Sr2MgO2I2 (C2/m), -1% biaxial strain in the (001) plane / PET-OMat-S (machine-learned potential) / mean atomic volume: 25 Å³/atom
MnIr5Al4 (P4/mmm, No. 123) / DFT (PBEsol) / D(E) averaged from about 0.2 eV below to about 0.2 eV above E_F: 0.260 states/eV per atom / spin polarisation of the electronic states near the Fermi level: 57.80 % / max. atomic spin moment m_s: 3.598 μ_B / orbital magnetic moment of the most magnetic element: 0.051 μ_B
CsCdSbP2 (C2/m, No. 12) / PET-MAD-S 1.6 (machine-learned potential) / Voigt–Reuss–Hill shear modulus: 14.14 GPa / VRH-averaged elastic modulus E: 36.22 GPa / Poisson's ratio (Voigt–Reuss–Hill average): 0.281 / longitudinal wave velocity of the polycrystalline aggregate: 3.167 km/s / polycrystalline shear wave velocity: 1.747 km/s / elastic Debye temperature θ_D: 185.0 K
KCuIn2Se4 (I-42m, No. 121) / DFT-LDA (remark: doubtful: it includes the strain energy of another functional's geometry) / enthalpy of formation: -0.5 eV per atom
Sc5Rh4Pd (P4/mmm, No. 123) / PBEsol+DMFT / largest paramagnetic-state d-shell local moment at long times: 0.034 μ_B / max. instantaneous d moment: 1.175 μ_B / quasiparticle mass renormalization: 1.043
silicon tetrahydride (I-43m, No. 217), at p = 1 GPa / optB88-vdW / average electron effective mass: 0.83 mₑ
Mg6Te5Se (C2/m, No. 12), shear strain of +2.4% between the [001] and [010] directions / r2SCAN-L (remark: doubtful) / average electron effective mass: 0.25 mₑ
Nb3Au2 (I4/mmm, No. 139) / DFT-LDA (remark: doubtful: it includes the strain energy of another functional's geometry) / enthalpy of formation: -0.2 eV per atom
Cd4S2SeTe (I-42m, No. 121) / PET-MAD-S 1.6+D3(BJ) (machine-learned potential) / mean atomic volume: 28 Å³/atom
BaZr4O9 (Pmmn), on the lattice of BaTi4O9 / DFT (r2SCAN) / m_h* (harmonic average over directions): 1.573 mₑ
Ti3Al (P63/mmc), -2.4% biaxial strain in the (10-10) plane / r2SCAN+D3(BJ)-ATM / mean atomic volume: 16 Å³/atom [experiment: unstrained Ti3Al (P63/mmc): volume = 16.72 Å³/atom (300 K, diffraction)]
C14H18Au2Cl4N2 (C2/m, No. 12), +1.5% equibiaxial strain in (001), other strain components zero / HSE06+D3 / calculated bandgap energy: 2.8 eV